First-principles data

When Ti substituting for W in SrWO4 (C2/c) (1 in 4) is calculated with PBEsol (remark: doubtful: two programs disagree under PBEsol), the ΔE_sub is 3.11 eV.

When CaPd4Al6 (P-6m2) is calculated with mBEEF, the density of states within about 0.4 eV of the Fermi energy is 0.337 states/eV per atom.

We ran HSE06 on I_Se (next to 4 Ca) in BaCa2MgSe4 (Cmcm) (1 out of 16) (remark: doubtful: it includes the strain energy of another functional's geometry) and found that its ΔE_sub is 1.51 eV.

When v_Bi (q = 0) in Cs2LiBi (Cmcm) (simulation box of 32 atoms) is calculated with PBEsol (remark: doubtful: the moment doesn't fit the electron count, so bands are partly filled on this k-mesh), the M_tot per cell is 0.750 Bohr magnetons and the highest spin moment of any atom is 0.023 Bohr magnetons.

We ran PBEsol on Pt_Co in Y3Fe7Co2 (C2/m) (1 out of 6) and found that its density of states within about 0.4 eV of the Fermi energy is 1.077 states/eV per atom, its spin polarization near the Fermi level is -25.66 %, its M_tot per cell is 43.31 Bohr magnetons and its highest spin moment of any atom is 2.003 Bohr magnetons.

In experiments on BeO (P63mc), the electron affinity is 1.5 eV. When zinc-blende BeO(110) (8.1-Å-thick slab) is calculated with HISS, the E_vac − E_CBM is 0.91 eV.

We ran r²SCAN on Ca3MgO12 (C2) and found that its m_h* (harmonic average over directions) is 2.385 m_0 and its CaO3–MgO3 mixing energy (Aea2 endmembers as reference) is -6.226 meV/atom.

We ran HSE03 on MgY2Al (P4/mmm) and found that its density of states within about 0.4 eV of the Fermi energy is 0.601 states/eV per atom.

We ran r²SCAN on the (010) surface of Ti2WMoC4 (C2/m) (6.1 Å film) and found that its density of states within about 0.2 eV of the Fermi energy is 0.452 states/eV per atom.

We ran PET-OMat-S (machine-learned potential) on HfMn5O6 (P-6) (remark: not the ground state) and found that its shear modulus (VRH average) is 31.91 GPa, its Young's modulus (Voigt–Reuss–Hill average) is 88.03 GPa, its highest Γ-point phonon frequency of the simulation cell is 549.6 cm⁻¹, its HfO–MnO mixing energy (P-62m endmembers as reference) is -120.4 meV/atom, its Hill-averaged Poisson ratio is 0.379 and its longitudinal sound speed in the polycrystalline material is 5.199 km s⁻¹.

When ZrTi5Sn2 (Pmm2) is calculated with r²SCAN, the density of states within about 0.4 eV of the Fermi energy is 0.999 states/eV per atom and the Ti3Sn–Zr3Sn mixing energy (Pmmn endmembers as reference) is 27.80 meV/atom.

When In0.8Ga0.2As (alloy, zinc blende, F-43m) is measured, the band gap is 0.56 eV (film, 77 K, photoluminescence). When In4GaAs5(100) (I-4) (19.0-Å-thick slab) is calculated with HSEsol, the calculated smallest valence-to-conduction band gap at the same k-point is 1.187 eV.

We ran PBEsol on Fe4Co8Si3Ge (Pm-3m) and found that its D_calc is 8.184 g cm⁻³, its mean distance to the closest neighbouring atom is 2.398 angstrom, its cell length a is 5.570 angstrom, its avg. distance from Ge to its 8 NNs is 2.439 angstrom and its avg. distance from Si to its 8 NNs is 2.403 angstrom.

When NaMg2AlSe4(100) (I-42m) (6.3-Å-thick slab) is calculated with HSE06, the calculated smallest valence-to-conduction band gap at the same k-point is 2.472 eV.

Experimentally, Ni3Al (Pm-3m) has an ordered moment of 0.075 μB (cubic Cu3Au type (L1_2), for Ni, magnetisation). We ran r²SCAN on γ′-Ni3Al (Pm-3m) and found that its density of states within about 0.4 eV of the Fermi energy is 0.623 states/eV per atom, its spin polarization near the Fermi level is -50.69 % and its highest spin moment of any atom is 0.326 Bohr magnetons.

When v_Ti (q = 0) in TaTi4C5 (I4/m) (simulation box of 30 atoms) is calculated with r2SCAN+rVV10, the density of states within about 0.4 eV of the Fermi energy is 0.254 states/eV per atom.